Computed values

1. orthorhombic Pt$_{2}$CuLi (space group Pmmm, No. 47), lattice fixed to that of Pt$_{2}$CuZn: r²SCAN+SOC DOS within ~0.2 eV of E$_{F}$ 0.754 states/eV per atom, mean Fermi speed 3.735 10⁵ m/s
2. Ru2AlSi (space group Fm-3m): r²SCAN+rVV10 DOS within ~0.2 eV of E$_{F}$ 0.391 states/eV per atom, mean Fermi speed 6.675 10⁵ m/s
3. monoclinic Pb$_{4}$GeSn$_{3}$ (space group Cm, No. 8): LDA DOS within ~0.2 eV of E$_{F}$ 0.208 states/eV per atom
4. trigonal Zr$_{3}$S$_{5}$Te (space group P3m1, No. 156), pressurized to 1.5 GPa: LDA DOS within ~0.2 eV of E$_{F}$ 0.215 states/eV per atom
5. MnAu4 (space group I4/m), on the lattice of TiAu4: PBEsol DOS within ~0.2 eV of E$_{F}$ 0.313 states/eV per atom, spin polarization ratio near the Fermi energy -4.13 %, highest spin magnetic moment among all atomic sites 4.010 μ_B; vs experimental value: unstrained MnAu4 (I4/m): ordered moment = 4.15 μB (for Mn)
6. orthorhombic InGaBi$_{2}$ (space group Pmm2, No. 25): TASK DOS within ~0.2 eV of E$_{F}$ 0.394 states/eV per atom
7. orthorhombic Fe$_{3}$Ga (space group Immm, No. 71): PBEsol+SOC DOS within ~0.2 eV of E$_{F}$ 0.691 states/eV per atom, highest spin magnetic moment among all atomic sites 2.350 μ_B, largest absolute orbital contribution to an atom's magnetic moment 0.072 μ_B; vs experimental value: Fe3Ga (Fm-3m): ordered moment = 1.7 μB (for Fe)
8. hexagonal BaCu$_{2}$Si (space group P6$_{3}$/mmc, No. 194): OFR2 DOS within ~0.2 eV of E$_{F}$ 0.400 states/eV per atom
9. Hf2S (space group P63/mmc), -1.2% uniaxial strain along [11-20]: r2SCAN (remark: doubtful) DOS within ~0.2 eV of E$_{F}$ 0.437 states/eV per atom
10. Mo3Nb (space group Cmcm): WC DOS within ~0.2 eV of E$_{F}$ 0.478 states/eV per atom
11. tetragonal ScCoRhSi$_{2}$ (space group I-4m2, No. 119): rSCAN DOS within ~0.2 eV of E$_{F}$ 0.430 states/eV per atom
12. cubic Y$_{3}$InN (space group Pm-3m, No. 221): BEEF-vdW DOS within ~0.2 eV of E$_{F}$ 0.421 states/eV per atom, Hill shear modulus 64.26 GPa, polycrystalline Young's modulus (Hill) 154.4 GPa, elastic constant C$_{11}$ 172.6 GPa, elastic constant C$_{12}$ 42.98 GPa, elastic constant C$_{44}$ 63.89 GPa
13. orthorhombic Re$_{5}$Ga (space group Cmmm, No. 65), ε$_{biax}$ = -3% in the (100) plane: MS-PBEl DOS within ~0.2 eV of E$_{F}$ 0.909 states/eV per atom
14. tetragonal Ti$_{2}$VBi (space group P4/mmm, No. 123): r2SCAN DOS within ~0.2 eV of E$_{F}$ 0.883 states/eV per atom, mean Fermi speed 2.941 10⁵ m/s
15. tetragonal YPt$_{2}$NiB (space group P4/mmm, No. 123): BLYP DOS within ~0.2 eV of E$_{F}$ 0.641 states/eV per atom
16. Sn3Se4Te2 (space group P3m1), at 3 GPa: MS-PBEl DOS within ~0.2 eV of E$_{F}$ 0.208 states/eV per atom
17. Ti2VSi2 (space group P4/mbm), +1% uniaxial strain along [110]: HISS DOS within ~0.2 eV of E$_{F}$ 0.321 states/eV per atom, E$_{strain}$ 1.259 meV atom⁻¹, stress along the uniaxial loading direction (positive for tension) 2.818 GPa
18. cubic Mg$_{2}$NiPd (space group Fm-3m, No. 225), lattice fixed to that of Mg$_{2}$NiCu: optPBE-vdW DOS within ~0.2 eV of E$_{F}$ 0.516 states/eV per atom, mean Fermi speed 5.863 10⁵ m/s, highest spin magnetic moment among all atomic sites 0.000 μ_B
19. tetragonal YAuZnAl$_{2}$ (space group I4mm, No. 107), lattice fixed to that of YCuZnAl$_{2}$: N12 DOS within ~0.2 eV of E$_{F}$ 0.390 states/eV per atom
20. trigonal HfZrSe$_{3}$Te (space group P3m1, No. 156), [1-100] axis strained uniaxially by -0.75%: MVS DOS within ~0.2 eV of E$_{F}$ 0.100 states/eV per atom
21. orthorhombic HfTa$_{3}$C$_{4}$ (space group Cmmm, No. 65): r²SCAN+D3(BJ) DOS within ~0.2 eV of E$_{F}$ 0.284 states/eV per atom
22. orthorhombic HfNbC (space group Fmmm, No. 69): optB88-vdW DOS within ~0.2 eV of E$_{F}$ 0.488 states/eV per atom
23. rhombohedral BaMg$_{2}$Au (space group R3m, No. 160): LDA DOS within ~0.2 eV of E$_{F}$ 0.629 states/eV per atom, mean Fermi speed 5.058 10⁵ m/s
24. tetragonal ZrTaRu (space group I4mm, No. 107): r2SCAN DOS within ~0.2 eV of E$_{F}$ 0.371 states/eV per atom, mean Fermi speed 5.935 10⁵ m/s, polarization-averaged intraband plasma energy 4.588 eV, bare in-plane plasma frequency ω$_{p}$,ab 5.081 eV, ω$_{p}$ ∥ c 3.393 eV, bulk resistivity × MFP, directional mean 15.20 10⁻¹⁶ Ω m²
25. TaNbC2 (space group Pmmn): HSE12s+SOC DOS within ~0.2 eV of E$_{F}$ 0.261 states/eV per atom
26. rhombohedral LuLaC$_{2}$ (space group R-3m, No. 166): LDA DOS within ~0.2 eV of E$_{F}$ 1.263 states/eV per atom
27. Ga3AlNAs3 (space group Amm2): r²SCAN+SOC DOS within ~0.2 eV of E$_{F}$ 0.080 states/eV per atom
28. AgPtNiZn (space group I-4m2), on the lattice of MgPtNiZn: v2-sregTM DOS within ~0.2 eV of E$_{F}$ 0.496 states/eV per atom, mean Fermi speed 5.520 10⁵ m/s, highest spin magnetic moment among all atomic sites 0.000 μ_B
29. Pd3Cu2 (space group R-3m), at 8 GPa: HISS DOS within ~0.2 eV of E$_{F}$ 0.412 states/eV per atom
30. WMoIrRh (space group Pmmm): PBEsol DOS within ~0.2 eV of E$_{F}$ 0.493 states/eV per atom, mean Fermi speed 7.055 10⁵ m/s, Hill shear modulus 185.8 GPa, polycrystalline Young's modulus (Hill) 469.7 GPa, polarization-averaged intraband plasma energy 7.174 eV, bulk resistivity × MFP, directional mean 7.753 10⁻¹⁶ Ω m²
31. tetragonal Hf$_{2}$Nb$_{2}$Ga (space group I4/mmm, No. 139): LDA DOS within ~0.2 eV of E$_{F}$ 0.925 states/eV per atom
32. SrFeCoSi2 (space group I-4m2), +2.25% biaxial strain in the (001) plane: HSE06 DOS within ~0.2 eV of E$_{F}$ 0.301 states/eV per atom, E$_{strain}$ 14.19 meV atom⁻¹, average in-plane stress (tensile positive) 5.908 GPa